Calculations on Sc₂InN₃ (C2/m) (C2/m atomic arrangement with 50% mixed pairs) with DFT (PBE) yield a volume of 12.0 Å³/atom.

With DFT-LDA, we obtain for V₂W₃C₂N₃ (Pm) (ε_biax = -1.5% in the (001) plane) a volume of 9.2 Å³/atom.

With r2SCAN+rVV10, we obtain for 2H-WTe₂ a volume of 25.7 Å³/atom.

Calculations on MoOS (F4̄3m) with DFT (PBE) yield a volume of 14.1 Å³/atom.

When unstrained CoSi2 (Fm-3m) is measured, the volume is 12.87 Å³/atom (diffraction). With r2SCAN meta-GGA, we obtain for fluorite-type CoSi2 (Fm-3m) (-0.5% uniaxial strain along [111]) a volume of 12.5 Å³/atom.

Calculations on LaH2F (P6/mmm) (-2% uniaxial strain along [11-20]) with r2SCAN meta-GGA yield a volume of 17.4 Å³/atom.

Calculations on wurtzite GeC (P63mc) with r2SCAN meta-GGA yield a volume of 11.9 Å³/atom.

Calculations on Pt₃PdGeSi₃ (Pm) (at 5 gigapascals) with PET-OMat-S (machine-learned potential) yield a volume of 15.2 Å³/atom.